* PtNi4Fe3 (space group I4/mmm, tetragonal): r²SCAN calculated Eg 0.00 eV
* Na2BaS2 (space group P-3m1, trigonal): GGA-PBEsol frequency of the lowest Γ-point optical mode (negative values denote imaginary frequencies) 104.3 1/cm, direction-averaged optical dielectric constant 4.175, directionally averaged long-wavelength refractive index 2.043, extraordinary minus ordinary refractive index -0.057
* ordered Sn0.625Ge0.375O (space group Imm2, orthorhombic), under biaxial strain of +0.75% in the (001) plane: rVV10 calculated Eg^dir 1.050 eV
* B11 AgTi (space group P4/nmm, tetragonal): GGA-PBEsol mean atomic volume 16.6 Å³/atom; vs lab value: AgTi (P4/mmm): volume = 17.17 Å³/atom (diffraction)
* CrAgP2Se6, two-dimensional (2D) nanosheet, ΔL/L0 = +3.6% along the in-plane direction orthogonal to a shortest lattice vector, other dimensions clamped: GGA-PBEsol mean nearest-neighbor separation 2.313 Å, height difference Δz between the highest and lowest atoms 3.318 Å, shortest Cr nearest-neighbour distance 2.523 Å, longest Cr bond length in the first coordination shell 2.540 Å
* WS2, two-dimensional (2D) nanosheet, biaxial strain ε∥ = +1.5%: GGA-PBE strain energy 7.257 meV/atom, avg. in-plane σ2D (tension > 0) 2.569 N/m
* rock-salt YP (space group Fm-3m): MACE-MPA-0 (machine-learned potential) mean atomic volume 22.8 Å³/atom; vs lab value: volume = 22.69 Å³/atom (diffraction)
* CuSiSb2 (space group P4/mmm, tetragonal): GGA-PBEsol lattice constant a 3.266 Å, c 7.304 Å, crystal density 7.142 g/cm³, mean nearest-neighbor separation 2.915 Å